First-principles data

We ran r²SCAN on the (101) surface of CCo₄Fe₂Ge₂ (I4/mmm) (8.3 Å film) (remark: doubtful) and found that its work function φ is 4.68 eV.

When K2Mn3S4 (P2/c) is calculated with r²SCAN (remark: not the ground state), the cell parameter a is 7.288 angstrom, the b lattice parameter is 5.998 angstrom and the lattice constant c is 11.04 angstrom.

We ran HSE on monoclinic silver(I) carbonate and found that its theoretical electronic band gap is 1.90 eV. Experiment gives it a band gap of 2.36 eV (monoclinic, powder, UV-vis diffuse reflectance).

We ran DFT-LDA on the (110) surface of ScPt2Zn (P4/mmm) (9.3 Å film) (remark: doubtful: it includes the strain energy of another functional's geometry) and found that its surface energy per unit area is 1.39 J/m^2.

We ran SOGGA on O₄SbTl (Cmmm) and found that its atomic volume is 13.2 A^3/atom.

We ran ωB97X on CuAg3Cd2Ge2Te8 (C2) and found that its theoretical electronic band gap is 4.55 eV.

We ran HSE on Ag4Al3 (C2/m) and found that its theoretical electronic band gap is 0.00 eV.

We ran r²SCAN on a neutral As antisite on the In site (next to 2 As and 2 Sb) in ordered InAs₀.₂Sb₀.₈ (Cm) (30-atom cell, from the pure elements) and found that its ΔEf is 1.66 eV.

We ran PET-MAD-S 1.6 (machine-learned potential) on Sb incorporated on the N sublattice in wurtzite indium(III) nitride (P6₃mc) (1 in 18) and found that its substitutional energy is 2.83 eV.

When the (110) surface of Ag₄Au (I4/mmm) (6.1 Å film) is calculated with r2SCAN+SOC, the theoretical electronic band gap is 0.00 eV.

When the (010) surface of GeHfNi (Pnma) (3.8 Å film) is calculated with PET-OMat-S (machine-learned potential), the surface energy per unit area is 1.74 J/m^2.

We ran HSE on S incorporated on the Se sublattice (3-fold site) in a sheet of Bi₂Se₂Te (25% S) (remark: doubtful) and found that its ionization potential (IP) is 5.82 eV.

We ran HSE03 on Ge incorporated on the P sublattice in CsHNaP (P3m1) (16.7% Ge) and found that its theoretical width of the largest electronic gap close to EF is 0.403 eV, its net spin magnetisation per cell is 1 μ_B and its largest single-site spin moment (m_max) is 0.279 μ_B.

We ran PET-OMAD-S (machine-learned potential) on the (101) surface of Hf₄PSi (P4/mcc) (8.1 Å film) and found that its surface energy per unit area is 2.06 J/m^2.

When a neutral vacancy on the Zr sublattice in ordered Hf₀.₅Zr₀.₅SeTe (P3̄m1) (48-atom cell) is calculated with optB88-vdW (remark: doubtful: the cell, or its vacuum, may be too small for this result), the electronic density of states near the Fermi level (within about 0.4 eV) is 0.218 states/eV per atom.

We ran r²SCAN on Mn incorporated on the Fe sublattice in FeIr₇ (I4/mmm) (1 in 4) and found that its electronic density of states near the Fermi level (within about 0.4 eV) is 0.815 states/eV per atom, its spin polarisation near the Fermi level is -4.22 % and its largest single-site spin moment (m_max) is 3.576 μ_B.

We ran GGA-PBEsol on PtSbYb (F4̄3m) and found that its electronic density of states near the Fermi level (within about 0.4 eV) is 5.484 states/eV per atom.

We ran evGW@r2SCAN on KTaO3 (Pm-3m) and found that its theoretical width of the largest electronic gap close to EF is 4.075 eV and its theoretical E_gap (HOMO-LUMO) is 4.075 eV. As measured, it has a band gap of 3.4 eV.

We ran HSE06+D3(BJ) on NbCl3Br (C2/m) and found that its theoretical width of the largest electronic gap close to EF is 2.002 eV and its theoretical E_gap (HOMO-LUMO) is 2.002 eV.

We ran r²SCAN on Ni2Al9 (P21/c) and found that its electronic density of states near the Fermi level (within about 0.4 eV) is 0.314 states/eV per atom.

When PoZr (P6₃/mmc) is calculated with BLYP (remark: doubtful), the average vF is 3.178 10⁵ m/s.

When AuRu₄Sc₅ (P4/mmm) is calculated with r2SCAN-L, the electronic density of states near the Fermi level (within about 0.2 eV) is 0.542 states/eV per atom.

When the (110) surface of AgAu₃Sc₂ (P4mm) (9.9 Å film) is calculated with HSEsol, the work function φ is 4.29 eV.

We ran r2SCAN+D3(BJ)-ATM on a neutral vacancy on the Al sublattice in copper aluminium diselenide (P4₂/m) (32-atom cell, from the pure elements) (remark: doubtful: the cell, or its vacuum, may be too small for this result) and found that its ΔEf is 2.86 eV.

We ran r²SCAN on Na incorporated on the Hf sublattice in hafnium tritelluride (P2₁/m) (1 in 8) and found that its electronic density of states near the Fermi level (within about 0.4 eV) is 0.339 states/eV per atom.

We ran SCAN+rVV10 on Co₃Ni₃RuZn (Fmm2) (remark: doubtful: it includes the strain energy of another functional's geometry) and found that its enthalpy of mixing ΔH_mix from the P4/mmm end members RuNi₆Zn and RuCo₆Zn is -12.97 meV/atom.

When the (010) surface of ordered Mg₀.₅Cd₀.₂₅Zn₀.₂₅Se (Cm) (8.3 Å film) is calculated with GGA-PBEsol, the ionization potential (IP) is 6.08 eV.

We ran GGA-PBEsol on rock-salt uranium monobismuthide and found that its atomic volume is 30.4 A^3/atom. In experiments on UBi (Fm-3m), the volume is 32.22 Å³/atom (diffraction).

When La4CoBi2 (Cmmm) is calculated with GGA-PBEsol, the bulk modulus is 51 GPa.

When the (11-20) surface of ScAuSi (P-6m2) (8.4 Å film) is calculated with r2SCAN+rVV10, the work function φ is 4.36 eV.

When Co₄Ni₁₅Pt (P4/mmm) is calculated with GGA-PBEsol, the C13 is 188.2 GPa, the C33 is 317.9 GPa, the C44 is 150.1 GPa, the largest single-site spin moment (m_max) is 1.766 μ_B and the Poisson's ratio (Voigt–Reuss–Hill average) is 0.297.

We ran SevenNet-l3i5 (machine-learned potential) on the (110) surface of Co₃Fe₅NiPd (P4mm) (3.8 Å film) and found that its surface energy per unit area is 1.75 J/m^2.